Rh<sub>2</sub>Al<sub>5</sub> intermetallic in P6<sub>3</sub>/mmc, no. 194, cobalt atom occupying a rhodium lattice site (Co<sub>Rh</sub>) (9-fold site), 1 out of 8 / r2SCAN / D(E) averaged from about 0.4 eV below to about 0.4 eV above E<sub>F</sub>: 0.169 states/eV per atom
Ba<sub>2</sub>Pt<sub>3</sub>CuGe<sub>4</sub> (barium platinum copper germanide) in P-4m2, no. 115, neutral platinum-on-germanium antisite (Pt<sub>Ge</sub>) (site 2 of 3), pure-element reservoirs, 30-atom supercell / PBEsol / formation energy: 1.05 eV
In<sub>4</sub>Pd<sub>11</sub>Si in Immm, no. 71, intermediate pair configuration / r2SCAN / minimum Si–Si separation: 4.159 Å
Th3N4 in R-3m, neutral Th vacancy (4-fold site), 28-atom cell / DD-PBE0 / theoretical widest gap in the density of states around E<sub>F</sub>: 2.309 eV / theoretical energy gap between occupied and unoccupied states: 0.274 eV [measured: undoped Th3N4 (R-3m): band gap = 1.7 eV]
RhPd intermetallic, (11-20)-cut slab, ~10 Å thick / AM05 / work function φ: 4.62 eV
GaAlPSb in Cm, (010) surface, 8.2 Å film / HSE06 / average nearest-neighbor distance ⟨d<sub>NN</sub>⟩: 2.416 Å / slab thickness between the outermost nuclei: 7.163 Å / minimum atomic pair distance r<sub>min</sub>: 2.307 Å
TiMnIrZn intermetallic in F-43m, no. 216, (110) facet, 6.3 Å thick film / PBEsol (remark: doubtful) / net spin moment: 0.64 μB per atom
La6AuGa in C2/m, In substituting for Ga, 1 in 4 / r2SCAN (remark: doubtful: the cells may differ in a second way, such as a distortion that only some of them made, so their differences needn't come from the stated change) / substitution energy: 0.23 eV
Mg<sub>2</sub>NiAg intermetallic in Fm-3m, no. 225, neutral missing silver atom (v<sub>Ag</sub>), pure-element reservoirs, 32-atom supercell / PET-OMat-S (machine-learned potential) / formation energy: 0.69 eV
Sn5Se5S in C2/m / HSE12s / D(E) averaged from about 0.4 eV below to about 0.4 eV above E<sub>F</sub>: 0.348 states/eV per atom
ordered Ta<sub>5</sub>Ge<sub>2.5</sub>Si<sub>0.5</sub> in I422, no. 97, gallium atom occupying a germanium lattice site (Ga<sub>Ge</sub>) (9-fold site), 20% Ga doping / PBEsol / D(E) averaged from about 0.4 eV below to about 0.4 eV above E<sub>F</sub>: 0.317 states/eV per atom
SrIrCoO<sub>6</sub> (strontium iridium cobalt oxide) in P312, no. 149, neutral oxygen self-interstitial (O<sub>i</sub>), 27 atoms/cell / r2SCAN / largest atomic shift in the host crystal: 0.739 Å
Hf<sub>4</sub>VC<sub>5</sub> (hafnium vanadium carbide), (001)-cut slab, slab thickness ca. 11 Å, Miller indices {100} in the underlying cubic lattice, Ge substitution at the outermost C positions / r2SCAN / work function φ: 4.33 eV
VW<sub>2</sub>Si<sub>6</sub> (vanadium tungsten silicide) in C222, no. 21, (001) facet, 12.9 Å thick film / HSE06 / theoretical band gap: 0.00 eV
Cs2SnCl4Br2 in I4/mmm, (100) surface, 3.8 Å film / PET-MAD-S 1.6 (machine-learned potential) / surface energy: 0.14 J/m2
FeCu3Sb4Te4 in Pm / PBEsol+DMFT (remark: not the ground state) / largest long-lived d-shell local moment in the paramagnetic state: 2.532 Bohr magnetons / largest instantaneous d-electron local moment: 2.680 Bohr magnetons
CN<sub>2</sub>O<sub>2</sub>Y<sub>2</sub> in P-3m1, no. 164, selenium atom occupying a nitrogen lattice site (Se<sub>N</sub>), 1 out of 18 / B3LYP / theoretical widest gap in the density of states around E<sub>F</sub>: 4.093 eV / theoretical energy gap between occupied and unoccupied states: 0.000 eV / total spin magnetic moment of the cell: 1 Bohr magnetons / maximum site-projected spin moment: 0.178 Bohr magnetons
Pd2Au5Ag2 in C2/m, (001) surface, 8.1 Å film / SCAN+rVV10 / work function φ: 5.04 eV
SrAuZn<sub>2</sub>Ga intermetallic in I4mm, no. 107, neutral missing zinc atom (v<sub>Zn</sub>), 25 atoms/cell / HSE06 / D(E) averaged from about 0.4 eV below to about 0.4 eV above E<sub>F</sub>: 0.405 states/eV per atom
Pd8Zn3 in C2/m / r2SCAN / heat of formation: -0.36 eV/atom
FeCoNi<sub>3</sub> intermetallic in I4mm, no. 107, (110) facet, 3.5 Å thick film / r2SCAN+rVV10 / net spin moment: 1.49 μB per atom
FeCo<sub>2</sub>PdN (iron cobalt palladium nitride) in P2/m, no. 10 / PBEsol / D(E) averaged from about 0.4 eV below to about 0.4 eV above E<sub>F</sub>: 0.971 states/eV per atom / spin polarization near E<sub>F</sub>: -53.53 % / maximum site-projected spin moment: 2.498 Bohr magnetons
S<sub>4</sub>Sb<sub>6</sub>Te<sub>5</sub> in C2/m, no. 12 / PET-MAD-S 1.6+D3(BJ) (machine-learned potential) / lowest zone-centre optic mode frequency (negative when imaginary): 17.08 cm⁻¹
TiAlN2 in I-42d, Zn substituting for Al, 1 in 8 / optB88-vdW (remark: doubtful: it includes the strain energy of another functional's geometry) / substitution energy: 1.69 eV
ordered Ba<sub>0.5</sub>Sr<sub>0.5</sub>PdPb<sub>3</sub> in Amm2, no. 38 / rMS-RPBEl (remark: doubtful: it includes the strain energy of another functional's geometry) / enthalpy of mixing ΔH<sub>mix</sub> from the I4mm end members SrPdPb<sub>3</sub> and BaPdPb<sub>3</sub>: 0.205 meV per atom
Ni3CuSn3 in Cm, (010) surface, 8.1 Å film / PBEsol / work function φ: 4.51 eV
ordered RbSr<sub>0.5</sub>Ca<sub>0.5</sub>As in P-4m2, no. 115, antimony atom occupying an arsenic lattice site (Sb<sub>As</sub>), 1 out of 8 / PBEsol / substitution energy: 0.11 eV
BaSrCa4P2Sb2 in I4mm / HSE06 / heat of formation: -1.13 eV/atom
SnPtO<sub>4</sub> (tin platinum oxide) in P2/m, no. 10, neutral missing tin atom (v<sub>Sn</sub>), pure-element reservoirs, 24-atom supercell / SOGGA (remark: doubtful: it includes the strain energy of another functional's geometry) / formation energy: 8.06 eV
Ag<sub>2</sub>PdCoF<sub>6</sub> (silver palladium cobalt fluoride) in P-1, no. 2 / PBEsol (remark: doubtful: the gap is so narrow that the bands may be crossed or inverted) / theoretical band gap: 0.06 eV
Ga<sub>6</sub>S<sub>2</sub>SeTe<sub>3</sub> in Cm, no. 8 / PET-OMat-S+D3(BJ) (machine-learned potential) / volume: 26.7 Å3/atom
ordered Na<sub>0.5</sub>Li<sub>1.5</sub>MnBr<sub>2</sub>Cl<sub>2</sub> in Pm, no. 6 / SCAN (remark: doubtful) / electron effective mass m*: 1.95 mₑ